Simulation summary

| Formula | Space group | Case | Theory | Remark | Result | experiment |
|---|---|---|---|---|---|---|
| Sn3Ge4Si3 | Cm | - | MACE-MPA-0 (machine-learned potential) | without LO-TO splitting | maximum zone-center phonon frequency (no LO-TO splitting) 358 cm⁻¹ | - |
| 1T-PtSe2 | P-3m1 | at 3 GPa | PBE+D3(BJ) | - | lowest ω_opt(Γ) (< 0 if imaginary) 163.3 cm⁻¹ | - |
| W4S3Se5 | Cm | - | HSE06@PBE | - | calculated VBM–CBM gap 1.24 eV | - |
| GaP | R-3m | - | DFT-r2SCAN | - | calculated VBM–CBM gap 1.02 eV | GaP (zinc blende, F-43m): band gap = 2.26 eV (indirect) |
| WMoSi4 | P2 | - | DFT-PBEsol | - | mean atomic volume 13.3 Å^3/atom | - |
| Sc2RuAlO6 | I4/m | - | HSE03 | - | net magnetic moment μ 0.10 μB per atom | - |
| Ga6SbAs5 | P3m1 | - | MACE-MPA-0+D3(BJ) (machine-learned potential) | without LO-TO splitting | maximum zone-center phonon frequency (no LO-TO splitting) 259 cm⁻¹ | - |
| Pb4Se3S | Pm-3m | - | optB88-vdW | - | isotropic Poisson ratio (VRH) 0.264; longitudinal acoustic velocity (polycrystalline average) 3.397 km/s; shear sound speed (polycrystalline) 1.923 km/s; Debye temperature from elastic constants 205.3 K | - |
| Ba3ZrHf2O9 | P4/mmm | +0.5% equibiaxial strain in (001) | DFT-PBEsol | - | mean atomic volume 14.5 Å^3/atom | - |
| Sb2Pb2O7 | Fd-3m | -1% uniaxial strain along [110] | DFT-PBE | - | mean atomic volume 14.5 Å^3/atom | unstrained Sb2Pb2O7 (Fd-3m): volume = 12.78 Å³/atom (diffraction) |
| rocksalt scandium arsenide | Fm-3m | - | BLYP | - | mean atomic volume 21.6 Å^3/atom | volume = 20.39 Å³/atom (diffraction) |
| WReS3Se | - | sheet | DFT-PBE | doubtful | electron work function 4.04 eV | - |
| gallium(II) sulfide | - | two-dimensional crystal, +2.4% in-plane biaxial strain | DFT (LDA) | without LO-TO splitting | maximum zone-center phonon frequency (no LO-TO splitting) 361 cm⁻¹ | - |
| Mo6GaAs | Pm-3 | in the unit cell of Mo6GaSb | rev-vdW-DF2 | - | DOS within ~0.2 eV of E_F 0.514 states/eV per atom | - |
| Heusler TiCo2Sn | Fm-3m | - | DFT-PBEsol | - | unit-cell parameter a 6.004 Å; calculated density 8.731 g/cc; mean nearest-neighbour distance 2.600 Å; minimum first-shell distance around Sn 2.600 Å; maximum distance from Sn to its first-shell neighbors 2.600 Å | a = 6.07 Å (L2_1), density = 8.49 g/cm³ (AlCu2Mn type, X-ray density) |
| GaAlPSb | Pmm2 | +6.75% [010]/[001] shear strain | DFT-PBEsol | - | mean nearest-neighbour distance 2.442 Å; minimum first-shell distance around Sb 2.567 Å; maximum distance from Sb to its first-shell neighbors 2.635 Å | - |
| InBSb2 | R3m | - | DFT-PBE | - | DOS within ~0.2 eV of E_F 0.206 states/eV per atom; average Fermi velocity 4.284 10⁵ m/s | - |
| TaMo3S4Se4 | P3m1 | -1% equibiaxial strain in (0001) | rev-vdW-DF2 | - | unit-cell parameter a 3.237 Å; unit cell dimension c 25.36 Å; calculated density 6.585 g/cc; mean nearest-neighbour distance 2.486 Å; minimum first-shell distance around Ta 2.567 Å; maximum distance from Ta to its first-shell neighbors 2.568 Å | - |
| 24R-silicon carbide | - | - | PET-MAD-S 1.6 (machine-learned potential) | - | mean atomic volume 10.4 Å^3/atom | volume = 10.37 Å³/atom (24-layer polytype, diffraction) |
| HfZr3O8 | C222 | +0.75% equibiaxial strain in (001) | DFT-PBE | - | unit-cell parameter a 5.739 Å; cell length b 10.81 Å; unit cell dimension c 5.643 Å; calculated density 5.502 g/cc; mean nearest-neighbour distance 2.081 Å; minimum first-shell distance around Hf 2.077 Å | - |
| cubic zirconium dioxide | Fm-3m | - | DFT-PBE | - | mean atomic volume 11.2 Å^3/atom | volume = 11.34 Å³/atom (diffraction) |
| Zn2SSe | P3m1 | +3% equibiaxial strain in (0001) | WC | - | calculated minimum vertical band gap 1.181 eV | - |
| Ba2ScTaO6 | P4/mmm | in the unit cell of Ba2GaTaO6 | DFT-PBE | - | calculated minimum vertical band gap 1.180 eV | unstrained Ba2ScTaO6 (Fm-3m): band gap = 4.66 eV (powder, diffuse reflectance) |
| wurtzite ZnTe | P63mc | started as wurtzite | SevenNet-l3i5 (machine-learned potential) | - | mean atomic volume 29.7 Å^3/atom | volume = 27.59 Å³/atom (diffraction) |